Simulation summary

| Formula | Symmetry | experiment | Functional | Result |
|---|---|---|---|---|
| SbO(PO₄) | No. 15 | volume 12.35 Å³/atom (diffraction) | r2SCAN | V/N 12.5 Å³ per atom |
| lanthanum yttrium silicide La₂YSi₂ | No. 127 | - | r2SCAN | magnetic moment at the La site 0.05 μ_B; magnetic moment at the Y site 0.18 μ_B |
| La-Mn-Ga compound La₂MnGa₁₀ | No. 139 | - | r2SCAN | D(E_F) 0.28 per eV per atom |
| hafnium rhodium palladium boride Hf₂Rh₄Pd₂B | No. 139 | - | r2SCAN | V/N 14.4 Å³ per atom |